Formula & Space group & Case & Theory & Result & measured \\
\hline
CsHI2 & I4/mcm & -1.5% axial strain along [100] at fixed cross-section & DFT-LDA & me* 0.70 m0 & - \\
CuS & C2/m & - & OFR2 & cell volume per atom 15.2 Å³ per atom & CuS (P63/mmc): volume 17.01 Å³/atom (diffraction) \\